Calculated properties

| formula | space group | case | experiment | theory | remark | result |
|---|---|---|---|---|---|---|
| Mo<sub>3</sub>Ru<sub>2</sub>Ni | P-6m2 | - | - | GGA-PBEsol | - | softest optical mode frequency at q = 0 (negative if unstable) 68.95 cm⁻¹ |
| VTaCoSi<sub>2</sub> | I-4m2 | cell parameters taken from ZrTaCoSi<sub>2</sub> | - | MS0 | - | N(E) within ~0.2 eV of E<sub>F</sub> 0.525 states/eV per atom; spin polarization near the Fermi level 12.74 %; highest spin moment of any atom 2.186 μ_B |
| HfNb<sub>2</sub>MoC<sub>4</sub> | C2/m | - | - | LAK | - | N(E) within ~0.2 eV of E<sub>F</sub> 0.406 states/eV per atom |
| YGaB<sub>2</sub>O<sub>6</sub> | R-3 | - | - | SevenNet-0 (machine-learned potential) | - | c<sub>44</sub> 56.28 GPa; VRH Poisson's ratio 0.311; polycrystalline P-wave velocity 7.298 km s⁻¹; S-wave velocity of the polycrystalline material 3.824 km s⁻¹; θ<sub>D</sub>^el 582.4 K |
| Y2ScInO6 | R-3 | - | - | SevenNet-l3i5+D3(BJ) (machine-learned potential) | - | heat of formation -3.05 eV/atom |
| V<sub>3</sub>IrN | Pm-3m | cell parameters taken from Fe<sub>3</sub>IrN | - | GGA-PBEsol | - | calculated E<sub>g</sub> 0.00 eV |
| La<sub>3</sub>Ag<sub>2</sub>NiGa<sub>2</sub>Sn | Cm | - | - | MACE-MPA-0 (machine-learned potential) | - | S-wave velocity of the polycrystalline material 1.902 km s⁻¹; θ<sub>D</sub>^el 220.9 K |
| RuFeCoGa | P4/nmm | - | - | HSE | doubtful: it includes the strain energy of another functional's geometry | energy relative to the ordered F-43m structure -9.046 meV atom⁻¹ |
| Mg<sub>2</sub>Hg<sub>4</sub>SSe<sub>5</sub> | P3m1 | ε<sub>biax</sub> = -3% in the (0001) plane, all other strains zero | - | r2SCAN-L | - | calculated E<sub>g</sub> 0.00 eV |
| HfNi7 | P-6m2 | - | - | mBEEF | - | N(E) within ~0.2 eV of E<sub>F</sub> 0.943 states/eV per atom; spin polarization near the Fermi level -65.03 %; highest spin moment of any atom 0.785 μ_B |
| Ti<sub>3</sub>GaC | Pm-3m | (001) in-plane biaxial strain of -1.5% | - | GGA-PBEsol | - | N(E) within ~0.2 eV of E<sub>F</sub> 0.600 states/eV per atom; energy difference ΔE with respect to the unstrained lattice 8.126 meV atom⁻¹; mean in-plane stress σ<sub>∥</sub> (positive = tensile) -6.436 GPa |
| BaAg<sub>2</sub>SiS<sub>3</sub>Se | Cmm2 | - | - | mBEEF | doubtful: it includes the strain energy of another functional's geometry | heat of formation -1.00 eV/atom |
| Pb3Be3S2Se4 | Cm | +1.5% uniaxial strain along [010], other dimensions held | - | HSE | - | calculated E<sub>g</sub> 1.70 eV |
| C<sub>4</sub>H<sub>4</sub>BI<sub>3</sub>N<sub>2</sub> | P-1 | - | - | HSEsol+SOC | - | calculated lowest direct bandgap 2.413 eV |
| ZrSnPtS<sub>6</sub> | P3m1 | ε<sub>biax</sub> = +1% in the (0001) plane, all other strains zero | - | revTPSS | - | hole conductivity effective mass (directional harmonic mean) 2.269 m_e |
| BaMg2Si2O7 | C2/c | +2% uniaxial strain along [100], other dimensions held | - | r²SCAN | - | m<sub>e</sub>* 0.43 m_e |
| NaAg<sub>2</sub>InCl<sub>6</sub> | R3 | - | - | DFT-LDA | - | calculated E<sub>g</sub> 1.65 eV |
| C<sub>32</sub>H<sub>30</sub>O<sub>8</sub>S<sub>2</sub> | P-1 | pressure: 1.5 GPa | C32H30O8S2 (P-1) at ambient pressure: volume 9.78 Å³/atom (100 K, diffraction) | PET-OMat-S+D3(BJ) (machine-learned potential) | - | volume 8.7 Å³/atom |
| Zr4TiMg5 | P4/mmm | +1% biaxial strain in the (001) plane | - | PET-OMAD-S (machine-learned potential) | - | energy difference ΔE with respect to the unstrained lattice 0.424 meV atom⁻¹; mean in-plane stress σ<sub>∥</sub> (positive = tensile) 0.347 GPa |
| ordered Ba<sub>0.5</sub>Sr<sub>0.5</sub>AuSi | P-6m2 | - | - | PET-OMAD-S (machine-learned potential) | - | heat of formation -0.66 eV/atom |
| Sc5PSe4 | I4/m | +1.6% uniaxial strain along [100] | - | r²SCAN | - | N(E) within ~0.2 eV of E<sub>F</sub> 0.463 states/eV per atom; energy difference ΔE with respect to the unstrained lattice 1.964 meV atom⁻¹; longitudinal stress in uniaxial tension (+) or compression (−) 1.991 GPa |
| ordered CaCd<sub>0.5</sub>Zn<sub>0.5</sub>Se<sub>2</sub> | Pmm2 | - | - | HSE | - | strong optical absorption onset E<sub>onset</sub> at 10 μm⁻¹ 3.706 eV; reflectance R at λ = 589 nm 16.07 %; n(589 nm) 2.338; imaginary refractive index (589 nm) 0.000; n(193 nm) 1.776; imaginary refractive index (193 nm) 1.583 |
| MgBeZn<sub>2</sub>Se<sub>4</sub> | I-42m | - | - | BEEF-vdW | - | hole conductivity effective mass (directional harmonic mean) 0.350 m_e |
| BaVAs<sub>2</sub>O<sub>8</sub> | C2/m | (001) in-plane biaxial strain of +1% | - | r²SCAN | - | net spin moment 0.08 Bohr magnetons per atom |
| Pb<sub>3</sub>Mg<sub>3</sub>SSe<sub>5</sub> | P3m1 | - | - | HSE | - | heat of formation -0.96 eV/atom |
| B6PAs3Sb2 | P3m1 | - | - | GGA-PBEsol | - | heat of formation 0.13 eV/atom |
| ZrMo2O8 | P-3m1 | at 1.5 GPa | - | HSE | - | calculated E<sub>g</sub> 4.50 eV |
| gallium(II) sulfide | R-3m | pressure: 2 GPa | GaS (3-layer polytype, R-3m) at ambient pressure: a = 3.605, c = 23.45 Å (powder X-ray diffraction); GaS (hexagonal (lamellar), P63/mmc) at ambient pressure: density 3.86 g/cm³ | HSE06+D3 | - | length of lattice vector a 3.552 Å; unit-cell parameter c 22.63 Å; density 4.101 g/cm³; mean nearest-neighbour distance 2.312 Å; minimum first-shell distance around Ga 2.312 Å; maximum distance from Ga to its first-shell neighbors 2.430 Å |
| BaAg2As2 | I4/mmm | at 4 GPa | BaAg2As2 (I4/mmm) at ambient pressure: volume 23.02 Å³/atom (295 K, diffraction) | DFT-LDA | - | volume 21.0 Å³/atom |
| dolomite CaMgC<sub>2</sub>O<sub>6</sub> | - | +0.8% uniaxial strain parallel to [11-20] | - | rev-vdW-DF2 | - | energy difference ΔE with respect to the unstrained lattice 0.200 meV atom⁻¹; longitudinal stress in uniaxial tension (+) or compression (−) 1.103 GPa |
| Sc4BiS3 | Pmmm | - | - | optB88-vdW | - | N(E) within ~0.2 eV of E<sub>F</sub> 0.530 states/eV per atom |
| C10F8 | P21/c | at 0.5 GPa | - | PET-OMat-S+D3(BJ) (machine-learned potential) | without LO-TO splitting | highest Γ-point phonon frequency 1608 cm⁻¹ |